Simulation summary

Ag (R-3m), (11-20) surface, 5.7 Å film by PBEsol → mean distance to the nearest neighbour 2.759 Å, distance between the film's outermost nuclei 4.082 Å, shortest distance between two atoms 2.754 Å
W5S6Se4 (Cm), sheet, 1 layer by r²SCAN → ionization energy 5.58 eV
hexagonal AlC2InTi4 (No. 187), neutral carbon vacancy, cell size N_atoms = 32 by LDA → mean outward shift of the defect site's first shell of neighbours 0.063 Å, largest shift of a host atom 0.067 Å
LaB2O4Cl (P-1) by PBEsol → lattice constant a 4.230 Å, lattice constant b 6.588 Å, lattice constant c 8.095 Å; vs experimental value: a = 4.235, b = 6.622, c = 8.193 Å (diffraction, on the paper's own axes)
C49 HfSi2 (Cmcm), (100) surface, 9.1 Å film by rev-vdW-DF2 → density of states within about 0.2 eV of the Fermi level 0.508 states/eV per atom
monoclinic ordered Ga1.5Al0.5O3 (No. 8) by HSE06@PBE → calculated band gap 4.53 eV; vs experimental value: Ga1.5Al0.5O3 (alloy, monoclinic beta, C2/m): band gap = 5.15 eV (film, XPS energy loss onset)
trigonal CaMg2Sb2(0001) (No. 164), d_slab = 7.5 Å by r²SCAN (remark: doubtful: it includes the strain energy of another functional's geometry) → surface energy 0.58 J/m2
ZrCuSi2 (P4/nmm), In substituting for Si (4-fold site), 1 in 16 by PBE → density of states within about 0.4 eV of the Fermi level 0.387 states/eV per atom
orthorhombic HfO8TiV2 (No. 35) by PBEsol+U → net magnetic moment 0.17 μB/atom
θ-tantalum mononitride by PBE → formation energy -1.13 eV/atom; vs experimental value: TaN (phase not stated): formation enthalpy = -59 kcal/mol (298 K)
trigonal CGe4Sn (No. 156), gallium substituting for tin, 1 in every 4 substituted by PBEsol → substitution energy -0.64 eV
WNbSi4 (I41/amd), (001) surface, 16.0 Å film by PBE → density of states within about 0.2 eV of the Fermi level 0.361 states/eV per atom
ThSbTe (P4/nmm), (100) surface, 6.6 Å film by r²SCAN → mean distance to the nearest neighbour 3.143 Å, distance between the film's outermost nuclei 4.509 Å, shortest distance between two atoms 3.075 Å
tetragonal LaPd2Sb2(100) (No. 129), d_slab = 4.6 Å by LDA → mean distance to the nearest neighbour 2.690 Å, distance between the film's outermost nuclei 3.043 Å, shortest distance between two atoms 2.649 Å
tetragonal NaPd3 (No. 139) by PET-OMat-S (machine-learned potential) → volume 16.2 Å³/atom
HfTiC2 (R-3m), (11-20) surface, 8.0 Å film by PBE → work function 3.84 eV
orthorhombic AuCoSi2(100) (No. 31), d_slab = 5.2 Å by r2SCAN+rVV10 → density of states within about 0.2 eV of the Fermi level 0.448 states/eV per atom
Zr2InC MAX phase (P63/mmc), Zn substituting for In, 1 in 8 by LDA → density of states within about 0.4 eV of the Fermi level 0.409 states/eV per atom
Y3Au2 (P4/mbm), (100) surface, 4.0 Å film by r²SCAN → work function 3.20 eV
tetragonal ordered Ge0.5Si2.5N4 (No. 82) by HSE06@PBE → calculated widest gap near the Fermi level 5.176 eV, calculated gap between filled and empty levels 5.176 eV
monoclinic HfSe2Te2Ti (No. 10), 2D sheet, 1 layer thick by PBE+D3(BJ) → work function 4.90 eV
cubic palladium monosilicide(001) (No. 198), d_slab = 7.3 Å by PBE → mean distance to the nearest neighbour 2.480 Å, distance between the film's outermost nuclei 5.532 Å, shortest distance between two atoms 2.431 Å
rhombohedral AlCNbSi (No. 160), neutral silicon vacancy, 28-atom supercell, elemental reference states by r²SCAN (remark: doubtful: it includes the strain energy of another functional's geometry) → formation energy 1.51 eV
tetragonal Cl3HK2Na2 (No. 139) by PBEsol (remark: doubtful: the cell and its end members may not have kept one structure) → energy of mixing from NaKCl2 and NaKH2 in the P4/mmm structure 19.91 meV/atom
cubic ordered Sc0.25Al0.75N (No. 221), silicon substituting for nitrogen (next to 6 Al), 1 in every 16 substituted by HSE06 (remark: doubtful) → calculated widest gap near the Fermi level 1.015 eV
hexagonal tin carbide (No. 186), neutral tin vacancy (site 1 of 2), cell size N_atoms = 32 by r²SCAN → mean outward shift of the defect site's first shell of neighbours 0.212 Å, largest shift of a host atom 0.224 Å
orthorhombic Ge2NiPd(010) (No. 26), d_slab = 12.0 Å by r²SCAN → mean distance to the nearest neighbour 2.399 Å, distance between the film's outermost nuclei 10.84 Å, shortest distance between two atoms 2.343 Å
3C-SiC (F-43m) by MACE-MPA-0+D3(BJ) (machine-learned potential) → bulk modulus 222 GPa; vs experimental value: bulk modulus = 224 GPa (β (cubic))
trigonal CdHg2STe2 (No. 156) by PET-MAD-S 1.6 (machine-learned potential) → shear modulus (Hill average) 12.10 GPa, Young's modulus (Hill average) 33.18 GPa, elastic constant C11 62.43 GPa, elastic constant C12 33.07 GPa, elastic constant C13 31.11 GPa, elastic constant C33 70.88 GPa
brookite (titania), (010) slab, d_slab = 13.8 Å by HSE06 → calculated smallest direct gap 3.793 eV; vs experimental value: bulk TiO2 (brookite, Pbca): band gap = 3.2 eV
rhombohedral GaMgO4Sc (No. 160) by HSE06 → calculated widest gap near the Fermi level 4.970 eV, calculated gap between filled and empty levels 4.970 eV
CdMgZn2O4 (Amm2) by PBEsol → density 5.110 g/cm³, mean distance to the nearest neighbour 1.989 Å, lattice constant a 3.319 Å, lattice constant b 7.854 Å, lattice constant c 8.264 Å, mean distance from Zn to its 4 nearest neighbours 1.984 Å